Computed values

| formula | symmetry | system | theory | remark | theoretical energy gap [eV] | experimental value |
|---|---|---|---|---|---|---|
| MnAu2Ga | Fm-3m, #225 | -1.2% uniaxial strain along [110] | HSE | - | 0.00 | - |
| MgSeO4 (magnesium selenate) | I-4, #82 | -1.5% biaxial strain in the (001) plane | HSE | - | 6.29 | - |
| Ca2HfS4 | I4/mmm, #139 | - | GGA-PBEsol | doubtful: the gap is so narrow that the bands may be crossed or inverted | 0.09 | - |
| MgCdS2 | R3m, #160 | - | HSE | - | 2.80 | - |
| BiTlF6 | R-3, #148 | +2.4% biaxial strain in the (10-10) plane, other dimensions held | LDA | - | 2.03 | - |
| MgNb2O6 (magnesium niobate) | C2/m, #12 | - | PBEsol+DMFT | - | 4.94 | MgNb2O6 (Pbcn): optical gap = 4.2 eV (single crystal, 15 K, optical absorption edge) |
| GaAlAs2 | R3m, #160 | - | r2SCAN+rVV10+SOC | - | 1.42 | - |
| In2PbCl6 | R3, #146 | - | HSE | - | 3.75 | - |